* Pt4AgCu5, (101) film, about 8 Å thick ({501} on the underlying tetragonal axes), with Co for the outermost Cu: GGA-PBEsol magnetization M 0.15 μ_B/atom
* CoRh2Sn in #139: MS1 magnetization M 0.54 μ_B/atom; vs lab value: saturation moment per atom = 0.61 μB
* Te6V2Zr in #12: optB88-vdW magnetization M 0.31 μ_B/atom
* (10-11) FeNi6 surface in #148, 4.1 Å film: r²SCAN+rVV10 magnetization M 1.11 μ_B/atom
* L21 AlMn2Ti: r²SCAN (remark: doubtful) magnetization M 0.96 μ_B/atom
* (1 1 0) EuHg surface in #221, 10.7 Å film: r²SCAN magnetization M 3.65 μ_B/atom
* BiGdO4 in #14: BEEF-vdW magnetization M 1.17 μ_B/atom
* (1 0 0) MnPt2Ta surface in #139, 3.9 Å film: PBEsol+SOC magnetization M 1.03 μ_B/atom